DFT results

We ran MACE-MPA-0 (machine-learned potential) on rhombohedral ordered Ga0.5In0.5S (space group R-3m) and found that its shear modulus (Hill average) is 17.90 GPa, its Young's modulus (Hill average) is 48.20 GPa, its elastic constant C11 is 92.28 GPa, its elastic constant C12 is 45.95 GPa, its elastic constant C13 is 29.98 GPa and its elastic constant C33 is 78.54 GPa.

We ran MACE-MPA-0 (machine-learned potential) on orthorhombic AlPdYZn2 (space group Imm2) and found that its shear modulus (Hill average) is 20.86 GPa, its Young's modulus (Hill average) is 57.40 GPa, its Poisson's ratio (Hill average) is 0.376, its longitudinal speed of sound in a polycrystal is 4.084 km/s, its transverse speed of sound in a polycrystal is 1.820 km/s and its elastic Debye temperature is 230.7 K.

We ran PBEsol on orthorhombic Cu2Se2SiTe2Zn (space group Fmm2) and found that its shear modulus (Hill average) is 27.63 GPa, its Young's modulus (Hill average) is 72.59 GPa, its highest zone-centre vibration of the computed cell is 367.0 cm⁻¹, its Poisson's ratio (Hill average) is 0.313, its longitudinal speed of sound in a polycrystal is 4.244 km/s and its transverse speed of sound in a polycrystal is 2.212 km/s.

We ran MACE-MPA-0 (machine-learned potential) on monoclinic Ba3Cd2Mg3Pd3Zn (space group Cm) and found that its shear modulus (Hill average) is 15.34 GPa, its Young's modulus (Hill average) is 39.53 GPa, its highest zone-centre vibration of the computed cell is 247.7 cm⁻¹, its energy of mixing from BaMgPdZn and BaMgPdCd in the R3m structure is 1.275 meV/atom, its Poisson's ratio (Hill average) is 0.289 and its longitudinal speed of sound in a polycrystal is 3.118 km/s.

When tetragonal BrIO2Y2 (space group P4mm) is calculated with MACE-MPA-0+D3(BJ) (machine-learned potential) (remark: doubtful: it relaxed to a cell whose proportions differ from the given one's by over 8%), the shear modulus (Hill average) is 39.34 GPa, the Young's modulus (Hill average) is 95.72 GPa, the elastic constant C11 is 146.1 GPa, the elastic constant C12 is 33.71 GPa, the elastic constant C13 is 28.77 GPa and the elastic constant C33 is 67.21 GPa.

When Na3Li3TePo2 (space group Imm2) is calculated with PET-MAD-S 1.6 (machine-learned potential), the shear modulus (Hill average) is 10.10 GPa, the Young's modulus (Hill average) is 26.17 GPa, the highest zone-centre vibration of the computed cell is 266.8 cm⁻¹, the energy of mixing from Na6TePo2 and Li6TePo2 in the Immm structure is 36.63 meV/atom, the Poisson's ratio (Hill average) is 0.295 and the longitudinal speed of sound in a polycrystal is 2.937 km/s.

When monoclinic BaNb4O12Sr (space group P2/m) is calculated with MACE-MPA-0 (machine-learned potential), the shear modulus (Hill average) is 49.90 GPa, the Young's modulus (Hill average) is 130.3 GPa, the highest zone-centre vibration of the computed cell is 830.1 cm⁻¹, the Poisson's ratio (Hill average) is 0.306, the longitudinal speed of sound in a polycrystal is 5.910 km/s and the transverse speed of sound in a polycrystal is 3.124 km/s.

When tetragonal Cu4In2TiZr (space group P4/mmm) is calculated with PET-OMat-S (machine-learned potential), the shear modulus (Hill average) is 46.90 GPa, the Young's modulus (Hill average) is 123.7 GPa, the elastic constant C11 is 193.5 GPa, the elastic constant C12 is 50.09 GPa, the elastic constant C13 is 97.09 GPa and the elastic constant C33 is 149.1 GPa.

We ran PBEsol on orthorhombic AuBr3CsRb3 (space group Amm2) and found that its shear modulus (Hill average) is 6.13 GPa, its Young's modulus (Hill average) is 15.84 GPa, its highest zone-centre vibration of the computed cell is 89.25 cm⁻¹, its energy of mixing from Cs4AuBr3 and Rb4AuBr3 in the Cmmm structure is 2.315 meV/atom, its Poisson's ratio (Hill average) is 0.292 and its longitudinal speed of sound in a polycrystal is 2.254 km/s.

We ran PBEsol on monoclinic BiCsSSe (space group Cm) and found that its shear modulus (Hill average) is 18.54 GPa, its Young's modulus (Hill average) is 47.59 GPa, its highest zone-centre vibration of the computed cell is 215.0 cm⁻¹, its energy of mixing from CsBiSe2 and CsBiS2 in the R3m structure is 5.834 meV/atom, its Poisson's ratio (Hill average) is 0.283 and its longitudinal speed of sound in a polycrystal is 3.200 km/s.

When triclinic S5SnTeZr2 (space group P1) is calculated with PET-MAD-S 1.6+D3(BJ) (machine-learned potential), the shear modulus (Hill average) is 18.31 GPa, the Young's modulus (Hill average) is 45.86 GPa and the Poisson's ratio (Hill average) is 0.252.

We ran MACE-MPA-0 (machine-learned potential) on trigonal LaPd2Sb2Zr (space group P-3m1) and found that its shear modulus (Hill average) is 37.96 GPa, its Young's modulus (Hill average) is 100.6 GPa, its elastic constant C11 is 175.1 GPa, its elastic constant C12 is 78.45 GPa, its elastic constant C13 is 67.93 GPa and its elastic constant C33 is 110.5 GPa.

We ran PBEsol on NaBiOTe (space group P4/nmm) and found that its shear modulus (Hill average) is 22.64 GPa, its Young's modulus (Hill average) is 59.90 GPa, its elastic constant C11 is 92.64 GPa, its elastic constant C12 is 48.26 GPa and its elastic constant C13 is 36.33 GPa.

When orthorhombic C4Ti2VW (space group Pmm2) is calculated with SevenNet-l3i5 (machine-learned potential), the shear modulus (Hill average) is 127.1 GPa, the Young's modulus (Hill average) is 326.1 GPa, the Poisson's ratio (Hill average) is 0.283, the longitudinal speed of sound in a polycrystal is 7.330 km/s, the transverse speed of sound in a polycrystal is 4.031 km/s and the elastic Debye temperature is 619.9 K.

We ran PET-OMat-S (machine-learned potential) on rhombohedral Al4As7Ga4N (space group R3m) and found that its shear modulus (Hill average) is 26.77 GPa, its Young's modulus (Hill average) is 70.74 GPa, its elastic constant C11 is 96.25 GPa, its elastic constant C12 is 64.12 GPa, its elastic constant C13 is 32.70 GPa and its elastic constant C33 is 143.2 GPa.

We ran PET-MAD-S 1.6 (machine-learned potential) on monoclinic ordered Sn0.5Si2.5N4 (space group Pm) and found that its shear modulus (Hill average) is 95.11 GPa, its Young's modulus (Hill average) is 244.6 GPa, its highest zone-centre vibration of the computed cell is 1096 cm⁻¹, its energy of mixing from Si3N4 and Sn3N4 in the P63/m structure is 93.40 meV/atom, its Poisson's ratio (Hill average) is 0.286 and its Vickers hardness (empirical estimate) is 14.36 GPa.

We ran MACE-MPA-0 (machine-learned potential) on rhombohedral AsCdPSn (space group R3m) and found that its shear modulus (Hill average) is 15.53 GPa, its Young's modulus (Hill average) is 41.82 GPa, its elastic constant C11 is 83.25 GPa, its elastic constant C12 is 48.14 GPa, its elastic constant C13 is 21.96 GPa and its elastic constant C33 is 67.68 GPa.

When monoclinic BiSSbTe2 (space group C2/m) is calculated with rVV10, the shear modulus (Hill average) is 18.81 GPa, the Young's modulus (Hill average) is 47.41 GPa and the Poisson's ratio (Hill average) is 0.261.

We ran SevenNet-l3i5 (machine-learned potential) on Cu2Ga2Se3Te (space group C2) and found that its shear modulus (Hill average) is 22.40 GPa, its Young's modulus (Hill average) is 59.49 GPa, its Poisson's ratio (Hill average) is 0.328, its longitudinal speed of sound in a polycrystal is 3.998 km/s, its transverse speed of sound in a polycrystal is 2.024 km/s and its elastic Debye temperature is 234.3 K.

We ran MACE-MPA-0 (machine-learned potential) on orthorhombic B2CuFe (space group Imm2) and found that its shear modulus (Hill average) is 59.84 GPa, its Young's modulus (Hill average) is 158.7 GPa, its Poisson's ratio (Hill average) is 0.326, its longitudinal speed of sound in a polycrystal is 6.087 km/s, its transverse speed of sound in a polycrystal is 3.094 km/s and its elastic Debye temperature is 489.7 K.

When tetragonal BrTeY (space group P4/nmm) is calculated with vdW-DF2, the shear modulus (Hill average) is 18.51 GPa, the Young's modulus (Hill average) is 49.43 GPa, the elastic constant C11 is 67.19 GPa, the elastic constant C12 is 44.56 GPa and the elastic constant C13 is 31.35 GPa.

When rock-salt HfN (space group Fm-3m) is calculated with PET-OMAD-S (machine-learned potential), the shear modulus (Hill average) is 159.6 GPa, the Young's modulus (Hill average) is 398.4 GPa, the elastic constant C11 is 582.4 GPa, the elastic constant C12 is 104.3 GPa, the elastic constant C44 is 121.1 GPa and the Poisson's ratio (Hill average) is 0.248. As measured, HfN (Fm-3m) has a shear modulus of 202 GPa (cubic), a Young's modulus of 411 GPa (rock salt), a C11 of 679 GPa (rock salt), a C12 of 119 GPa (rock salt), a C44 of 150 GPa (295 K, neutron scattering) and a Poisson's ratio of 0.25 (cubic).

When Al4NPAs2 (space group I-4) is calculated with GFN1-xTB (tight binding), the shear modulus (Hill average) is 35.12 GPa, the Young's modulus (Hill average) is 91.00 GPa, the elastic constant C11 is 108.7 GPa, the elastic constant C12 is 58.09 GPa, the elastic constant C13 is 59.32 GPa and the elastic constant C33 is 97.83 GPa.

When trigonal As2C2HfW3 (space group P3m1) is calculated with MACE-MPA-0 (machine-learned potential), the shear modulus (Hill average) is 97.36 GPa, the Young's modulus (Hill average) is 255.6 GPa, the elastic constant C11 is 337.6 GPa, the elastic constant C12 is 141.3 GPa, the elastic constant C13 is 180.1 GPa and the elastic constant C33 is 378.1 GPa.

We ran PET-OMAD-S (machine-learned potential) on Y2Sc2CAs2 (space group I4/mmm) and found that its shear modulus (Hill average) is 47.48 GPa, its Young's modulus (Hill average) is 121.2 GPa, its elastic constant C11 is 199.1 GPa, its elastic constant C12 is 36.97 GPa, its elastic constant C13 is 38.71 GPa and its elastic constant C33 is 184.2 GPa.

When orthorhombic Pb4SSe2Te (space group Cmmm) is calculated with GFN1-xTB (tight binding), the shear modulus (Hill average) is 49.49 GPa, the Young's modulus (Hill average) is 127.8 GPa, the highest zone-centre vibration of the computed cell is 233.1 cm⁻¹, the Poisson's ratio (Hill average) is 0.291, the longitudinal speed of sound in a polycrystal is 4.297 km/s and the transverse speed of sound in a polycrystal is 2.332 km/s.

We ran Stillinger-Weber (force field) on monoclinic Cd2Se3TeZn2 (space group C2) and found that its shear modulus (Hill average) is 30.12 GPa, its Young's modulus (Hill average) is 77.48 GPa, its Poisson's ratio (Hill average) is 0.286, its longitudinal speed of sound in a polycrystal is 4.229 km/s, its transverse speed of sound in a polycrystal is 2.315 km/s and its elastic Debye temperature is 257.5 K.

We ran PBEsol on hexagonal CoMoSi (space group P-62m) and found that its shear modulus (Hill average) is 122.3 GPa, its Young's modulus (Hill average) is 317.2 GPa, its elastic constant C11 is 419.7 GPa, its elastic constant C12 is 154.2 GPa, its elastic constant C13 is 211.8 GPa and its elastic constant C33 is 343.6 GPa.

We ran PET-OMAD-S (machine-learned potential) on hexagonal Ba2SiZn3 (space group P-6m2) and found that its shear modulus (Hill average) is 23.48 GPa, its Young's modulus (Hill average) is 58.59 GPa, its elastic constant C11 is 84.31 GPa, its elastic constant C12 is 16.63 GPa, its elastic constant C13 is 24.17 GPa and its elastic constant C33 is 54.55 GPa.

When tetragonal AgCdCuSe4Sn (space group I-4) is calculated with PET-OMat-S (machine-learned potential), the shear modulus (Hill average) is 16.73 GPa, the Young's modulus (Hill average) is 45.03 GPa, the elastic constant C11 is 60.61 GPa, the elastic constant C12 is 39.86 GPa, the elastic constant C13 is 43.43 GPa and the elastic constant C33 is 65.25 GPa.

When monoclinic Hg4MgS5SeZn (space group Cm) is calculated with PET-OMAD-S (machine-learned potential), the shear modulus (Hill average) is 16.76 GPa, the Young's modulus (Hill average) is 45.86 GPa, the highest zone-centre vibration of the computed cell is 347.2 cm⁻¹, the energy of mixing from MgZn5S5Se and MgHg5S5Se in the Cm structure is 2.708 meV/atom, the Poisson's ratio (Hill average) is 0.368 and the longitudinal speed of sound in a polycrystal is 3.521 km/s.

When tetragonal As4HgPb2Zn (space group I-4) is calculated with PET-OMat-S (machine-learned potential), the shear modulus (Hill average) is 19.45 GPa, the Young's modulus (Hill average) is 50.98 GPa, the elastic constant C11 is 59.49 GPa, the elastic constant C12 is 36.82 GPa, the elastic constant C13 is 36.80 GPa and the elastic constant C33 is 63.42 GPa.